Crystal  Space group  System  experiment  Theory  Remark  Result
Ni7Au  Fm-3m  cell parameters taken from CuNi7  -  AM05  -  magnetic moment 0.49 μB/atom
ScCoO3  P6_3/mmc  pressure: 3 GPa  -  DFT-PBEsol  -  density of states within about 0.2 eV of the Fermi level 0.500 states/eV per atom; spin polarisation near the Fermi level -78.06 %; largest spin moment on one atom 1.312 μB; enthalpy relative to the P4mm structure -309.0 meV/atom
Cr4OSe3Cl4  Pmm2  -  -  DFT-PBE  -  magnetic moment 1.00 μB/atom
WSSe  -  sheet  -  DFT-PBEsol  doubtful  electron affinity 3.29 eV
SnPF  P-6m2  -  -  PET-MAD-S 1.6 (machine-learned potential)  without LO-TO splitting  highest zone-center phonon 267 cm-1
TiCoCu2  P4mm  pressure: 3 GPa  -  EAM (force field)  doubtful: it relaxed to a cell whose proportions differ from the given one's by over 8%  volume 12.9 Å³/atom
Nb2CN  P4/nmm  -  -  DFT (r2SCAN)  -  lattice constant a 3.138 Å; lattice constant c 8.936 Å; density 7.994 g/cm³; mean distance to the nearest neighbour 2.205 Å; shortest distance from N to its first shell of neighbours 2.219 Å; longest distance from N to its first shell of neighbours 2.268 Å
HfSiO4 (hafnium(IV) silicate)  P-6m2  -  HfSiO4 (I41/amd): volume = 10.73 Å³/atom (diffraction)  r²SCAN+D3(BJ)-ATM  -  volume 22.9 Å³/atom
NiSi (nickel monosilicide)  Pmmn  -  bulk modulus = 162 GPa (powder, 300 K, diamond anvil cell XRD to 44 GPa)  DFT (r2SCAN)  -  bulk modulus 185 GPa
RuNiGeSi  Pmn2_1  -3% axial strain along [100] at fixed cross-section  -  DFT (LDA)  -  calculated band gap 0.00 eV
ordered W0.375Mo0.625N  P-6m2  pressure: 20 GPa  -  TPSS  -  density of states within about 0.4 eV of the Fermi level 0.357 states/eV per atom
InTe  -  sheet, +2% biaxial strain in its plane  -  PBE0@PBE  -  ionization potential 6.02 eV
Ti3HfCP3  R3m  -4.5% strain applied along the [0001] axis  -  PET-OMat-S (machine-learned potential)  -  energy relative to the unstrained cell 15.72 meV/atom; uniaxial stress, positive in tension -7.158 GPa
CdGa2S4 (cadmium gallium sulfide)  Fd-3m  -  CdGa2S4 (I-4): band gap = 3.44 eV (298 K, direct; nature of gap disputed, absorption)  mBJ  -  calculated band gap 2.74 eV
SrHf5  P2/m  +2.25% strain applied along the [010] axis  -  DFT-PBEsol  -  density of states within about 0.2 eV of the Fermi level 1.230 states/eV per atom; energy relative to the unstrained cell 4.172 meV/atom; uniaxial stress, positive in tension 2.465 GPa
MgB2Cl8  P-3m1  -  -  r²SCAN+D3(BJ)  -  calculated smallest direct gap 4.093 eV
Cd2MnZnTe4  Cm  +1% strain applied along the [100] axis  -  DFT-PBEsol  -  lattice constant a 14.93 Å; lattice constant b 4.464 Å; lattice constant c 7.723 Å; density 5.609 g/cm³; mean distance to the nearest neighbour 2.695 Å; shortest distance from Mn to its first shell of neighbours 2.679 Å
ordered Mg0.5Zn0.5O  I-42d  biaxially strained by -0.5% in the (100) plane  -  PBE+D3  -  volume 12.2 Å³/atom
NdCrTeO6  P-31c  -  -  PBE+U  -  lattice constant a 5.226 Å; lattice constant c 10.24 Å
Ga5InN6  Cm  -  -  HSE06@PBE  -  calculated smallest direct gap 2.427 eV
Zn5HgS3Te3  P3m1  cell parameters taken from Cd5HgS3Te3  -  DFT (LDA)  -  calculated band gap 0.00 eV
BaNi2Sb2O8  R3  -  -  PW91  -  electron effective mass 0.37 m_e
HfZrSi2O8  Cmm2  -  -  DFT (r2SCAN)  -  hole mass (harmonic mean over directions) 2.304 m_e
zinc-blende GaP  F-43m  -  highest zone-centre phonon = 367.3 cm⁻¹ (zinc blende, 300 K, Raman scattering)  DFT (LDA)  without LO-TO splitting  highest zone-center phonon 364 cm-1
Ti3Se4Te2  P-3m1  -  -  PBE+D3(BJ)  -  density of states within about 0.2 eV of the Fermi level 0.396 states/eV per atom
GeSiO4  F-43m  at 1.5 GPa  -  B3LYP  -  calculated smallest direct gap 6.551 eV
TiSiO4 (titanium orthosilicate)  F-43m  +1.5% biaxial strain in (001), no Poisson relaxation  -  DFT-PBE  -  mean distance to the nearest neighbour 1.678 Å; shortest distance from Ti to its first shell of neighbours 1.829 Å; longest distance from Ti to its first shell of neighbours 1.829 Å
Zr3S4  Cmmm  +3% biaxial strain in (100), no Poisson relaxation  -  GFN1-xTB (tight binding)  -  density of states within about 0.2 eV of the Fermi level 3.951 states/eV per atom; energy relative to the unstrained cell 18.51 meV/atom; mean in-plane stress, positive in tension 3.309 GPa
GeSSe  -  2D slab, cell parameters taken from SnSSe  -  DFT-PBE  -  ionization potential 6.57 eV
NiAgCu2  R-3m  -  -  PET-OMat-S (machine-learned potential)  -  shear modulus (Hill average) 47.13 GPa; Young's modulus (Hill average) 126.8 GPa; elastic constant C11 221.3 GPa; elastic constant C12 108.0 GPa; elastic constant C13 87.30 GPa; elastic constant C33 220.5 GPa
body-centered cubic molybdenum  -  pressure: 3 GPa  Mo (Im-3m) at ambient pressure: volume = 15.59 Å³/atom (diffraction)  DFT (r2SCAN)  -  volume 15.5 Å³/atom
hexagonal diamond elemental silicon  -  +0.8% strain applied along the [0001] axis  unstrained Si (diamond type, Fd-3m): density = 2.33 g/cm³; unstrained Si (δ-Si, α-La type, P63/mmc): a = 3.8, c = 6.28 Å (decompressed from β-Si)  DFT (r2SCAN)  -  lattice constant a 3.825 Å; lattice constant c 6.387 Å; density 2.305 g/cm³; mean distance to the nearest neighbour 2.353 Å; shortest distance from Si to its first shell of neighbours 2.353 Å; longest distance from Si to its first shell of neighbours 2.381 Å